Simulation summary

Within r²SCAN+U, Mg3Ni3MnO8 in R-3m is found to have an average volume per atom of 9.7 A^3/atom.

Within DFT (r2SCAN), K2CdSnTe4 in I-42m is found to have an average volume per atom of 35.2 A^3/atom.

LaIrGe3 in I4mm was studied in DFT-PBE, where its average volume per atom equals 20.4 A^3/atom.

Within DFT (r2SCAN), BaBe3O4 in P-62c is found to have an average volume per atom of 10.8 A^3/atom.

ScMnCoNi3 in R3m was studied in DFT (r2SCAN), where its average volume per atom equals 12.9 A^3/atom.

CsKPa2Se6 in P-6m2 was studied in r²SCAN+rVV10, where its average volume per atom equals 34.5 A^3/atom.

Within DFT (r2SCAN), ThP2 in I4mm is found to have an average volume per atom of 22.5 A^3/atom.

Within DFT (r2SCAN), RbYbPt5 in P4/mmm is found to have an average volume per atom of 21.8 A^3/atom.

When CuAlBr4 (P-42c) is measured, the volume is 29.04 Å³/atom (293 K, diffraction). Within DFT-PBE, α-copper(I) tetrabromoaluminate is found to have an average volume per atom of 31.6 A^3/atom.

Li7CuO3(O2)4 in Cm was studied in DFT-PBE, where its average volume per atom equals 9.6 A^3/atom.

Rb3GdI6 in R3 was studied in DFT-PBE, where its average volume per atom equals 54.0 A^3/atom.

NH3Br in Cm was studied in r²SCAN+D4, where its average volume per atom equals 17.4 A^3/atom.

Cs2ReBr6 in Fm-3m was studied in DFT (r2SCAN), where its average volume per atom equals 35.4 A^3/atom.

HfBr2F2 in P4/mmm was studied in r²SCAN+rVV10, where its average volume per atom equals 29.8 A^3/atom.

Within DFT (r2SCAN), full-Heusler Co2FeGe is found to have an average volume per atom of 11.6 A^3/atom.

In experiments on MgMo2O7 (P21/c), the volume is 15.68 Å³/atom (diffraction). Within DFT (r2SCAN), magnesium dimolybdate (MgMo2O7) in R-3 is found to have an average volume per atom of 19.0 A^3/atom.

Experimentally, CrF2 (P21/c) has a volume of 12.96 Å³/atom (diffraction). chromium difluoride (CrF2) in P4_2/mnm was studied in r²SCAN+rVV10, where its average volume per atom equals 13.5 A^3/atom.

Within r²SCAN+U, GaCrO3 in R3c is found to have an average volume per atom of 9.7 A^3/atom.

Ta3Nb5N12 in Pm was studied in DFT (r2SCAN), where its average volume per atom equals 10.0 A^3/atom.

NaPbIO6 in P4_2nm was studied in r²SCAN+rVV10, where its average volume per atom equals 12.6 A^3/atom.

Within HSE06+D3, BaGeOTeSe in P2_12_12_1 is found to have an average volume per atom of 26.9 A^3/atom.

Experimentally, BiBO3 (P21/c) has a volume of 13.07 Å³/atom (diffraction). Within r²SCAN+D4, bismuth orthoborate (BiBO3) in R-3c is found to have an average volume per atom of 12.9 A^3/atom.

Within DFT (r2SCAN), CdZn6Al in P-6m2 is found to have an average volume per atom of 15.7 A^3/atom.

Within r²SCAN+U, Cr5V3O16 in P1 is found to have an average volume per atom of 9.8 A^3/atom.

Sm(OH)S·H2O in Pm was studied in vdW-DF-cx, where its average volume per atom equals 11.2 A^3/atom.

VB3O6 in P-1 was studied in r²SCAN+U, where its average volume per atom equals 11.6 A^3/atom.

Cs2TlSrBr5 in C2/m was studied in DFT (r2SCAN), where its average volume per atom equals 48.0 A^3/atom.

Na5Li2Mo3O10 in C2/m was studied in DFT (r2SCAN), where its average volume per atom equals 10.4 A^3/atom.

CaCo2Si2 in I4/mmm was studied in DFT (r2SCAN), where its average volume per atom equals 14.8 A^3/atom.

Within DFT (r2SCAN), CuPdTeSe3 in Pc is found to have an average volume per atom of 22.1 A^3/atom.

Li4BeO3 in Cccm was studied in DFT (r2SCAN), where its average volume per atom equals 8.0 A^3/atom.

Within r²SCAN+rVV10, InAlTe2 in I4cm is found to have an average volume per atom of 30.6 A^3/atom.